DFT results

HSE06 predicts that TaBiV2O10 [Pm] has a calculated energy gap of 1.0 eV.
Experimentally, SnS1.25Se0.75 (alloy, P-3m1) has an optical gap of 1.71 eV (300 K, piezoreflectance). LDA gives Sn4S5Se3 [No. 6] (Pm order with 54% unlike pairs) a calculated energy gap of 0.6 eV.
PBE gives In6Ga2Te7S [Amm2] (-1% uniaxial strain along [100]) a calculated energy gap of 0.0 eV.
Experimentally, PbSe (Fm-3m) has a band gap of 0.27 eV (approximate). HSE06 predicts that rock-salt PbSe has a calculated energy gap of 0.5 eV.